Calculated properties

PtSnSe4 in P-3m1, no. 164; LDA; density of states within about 0.2 eV of the Fermi energy 0.191 states/eV per atom
PtSnS2Se2, isolated sheet, -1.2% biaxial strain in its plane; rVV10 (remark: doubtful); electron affinity 5.12 eV
RuB2 in Pmmn; r²SCAN; frequency of the lowest Γ-point optical mode (negative values denote imaginary frequencies) 138.4 cm⁻¹
In3P2As in P3m1, no. 156; PET-OMAD-S (machine-learned potential); elastic constant C44 24.71 GPa; isotropic Poisson ratio (VRH) 0.297; empirical-model Hv 4.325 GPa; longitudinal acoustic velocity (polycrystalline average) 4.429 km s⁻¹; v_t (polycrystal) 2.379 km s⁻¹; elastic Debye temperature θ_D 265.9 K
AlIn3PSb3 in R3m, on the lattice of AlIn3AsSb3; LDA; calculated E_gap 0.15 eV
ordered Sc0.8In0.2N in C2/m, no. 12; GGA-PBEsol; hole effective mass (harmonic mean over directions) 0.520 m0; isotropic shear modulus μ (Hill approximation) 141.0 GPa; E_VRH 344.2 GPa; isotropic Poisson ratio (VRH) 0.220; longitudinal acoustic velocity (polycrystalline average) 8.614 km s⁻¹
Cr3Te4, isolated sheet; GGA-PBEsol; calculated E_gap 0.00 eV
ordered Sn0.5Ge0.25Si0.25O2 in I-4, no. 82; GGA-PBEsol (remark: doubtful); hole effective mass (harmonic mean over directions) 9.033 m0
GaTe (gallium telluride), isolated sheet, +6% biaxial strain in its plane; HSE06@PBE; VBM depth below vacuum 5.55 eV
ordered Ge0.5Si0.5O2 in Cm, no. 8, Cm order with 50% unlike pairs; LDA (remark: doubtful: it includes the strain energy of another functional's geometry); E_form -2.44 eV per atom
C15 HfZn2 in Fd-3m; RPBE; isotropic Poisson ratio (VRH) 0.250; longitudinal acoustic velocity (polycrystalline average) 4.300 km s⁻¹; v_t (polycrystal) 2.482 km s⁻¹; elastic Debye temperature θ_D 319.6 K; vs measured: Debye temperature 289 K (cubic Laves phase, MgCu2 type, polycrystal, calorimetric, at 0 K, zero field)
Gd2O3 (gadolinia) in P-3m1, no. 164, on the lattice of La2O3; PBEsol0 (remark: doubtful: the step to a band edge, which was taken from another method's bands, may not hold here); calculated E_gap 5.52 eV; vs measured: unstrained Gd2O3 (bixbyite, Ia-3): band gap 5.3 eV
ordered W0.5Mo0.5 in Cmme, no. 67; GGA-PBEsol; density of states within about 0.2 eV of the Fermi energy 0.549 states/eV per atom
anatase-type tin dioxide, on the lattice of ZrO2; HSE06; calculated E_gap 2.84 eV; vs measured: SnO2 (phase not stated): band gap 3.5 eV (approximate value, undoped n-type)
Hg2SSe in P3m1, +2% uniaxial strain along [0001], other dimensions held; PET-OMat-S (machine-learned potential); frequency of the lowest Γ-point optical mode (negative values denote imaginary frequencies) 25.17 cm⁻¹
AlTaO4 (aluminum tantalate) in P-4m2, no. 115, at 12 GPa; GW (G0W0 from PBE); calculated E_gap 4.77 eV
Hf3GeSi2N8 in Pm, no. 6; GGA-PBEsol; density 6.959 g/cm^3; nearest-neighbor distance averaged over all atoms 1.851 Å; lattice parameter a 7.807 Å; b 3.210 Å; lattice constant c 8.033 Å; conventional-cell β 113.1 degrees
ScLaSi2O7 in C2, no. 5; GGA-PBE; E_form -3.16 eV per atom
ordered Ge0.25Si0.75O2 in P2/m, no. 10; GGA-PBEsol; effective mass of electrons 0.46 m0
GeO2 (germania) in I41/amd, no. 141; rSCAN (remark: doubtful: it includes the strain energy of another functional's geometry); relative energy E_rel (reference: C2/c structure) -59.74 meV atom⁻¹
Fe4AlZr in Pmma, no. 51, no spin; PW91; density of states within about 0.4 eV of the Fermi energy 1.558 states/eV per atom
B20 CoSi in P213; GFN1-xTB (tight binding) (remark: without LO-TO splitting); highest Γ-point phonon frequency 412 cm⁻¹; vs measured: highest zone-centre phonon 420 cm⁻¹ (single crystal, infrared reflectivity)
PbCl2 (lead(II) chloride), isolated sheet; r²SCAN; E_form -1.32 eV per atom
TaNbO5 in Pm, +2% uniaxial strain along [001]; LDA (remark: doubtful); effective mass of electrons 0.64 m0
B-tantala; r²SCAN; shortest center-to-vertex distance in the O coordination polyhedron 1.843 Å; longest O bond length in the first coordination shell 2.154 Å
AlSc2N3 in P-3m1, no. 164, +2% uniaxial strain along [11-20], other dimensions held; r²SCAN; strain energy 5.693 meV atom⁻¹; applied uniaxial stress (σ > 0 for tension) 8.631 GPa
AgBaAs in P63/mmc, no. 194, -1.5% uniaxial strain along [0001]; SevenNet-l3i5+D3(BJ) (machine-learned potential); strain energy 0.914 meV atom⁻¹; applied uniaxial stress (σ > 0 for tension) -0.709 GPa
zincblende magnesium sulfide; r2SCAN+rVV10; average volume per atom 22.4 Å^3/atom; vs measured: MgS (Fm-3m): volume 17.61 Å³/atom (diffraction)
MgBe3O4 in I-42m, no. 121; r²SCAN; lattice parameter a 4.032 Å; lattice constant c 7.801 Å; density 3.020 g/cm^3; nearest-neighbor distance averaged over all atoms 1.694 Å
ScGaN2 in R3m, on the lattice of ScInN2; GGA-PBE; frequency of the lowest Γ-point optical mode (negative values denote imaginary frequencies) 134.8 cm⁻¹; mean high-frequency relative permittivity 7.484; orientationally averaged refractive index in the long-wavelength limit 2.736
PtNbS2Se2 in P3m1; GFN1-xTB (tight binding) (remark: doubtful: it relaxed to a cell whose proportions differ from the given one's by over 8%); average volume per atom 15.8 Å^3/atom
NiCoY2O6 in P4mm, no. 99; SevenNet-0 (machine-learned potential); average volume per atom 11.5 Å^3/atom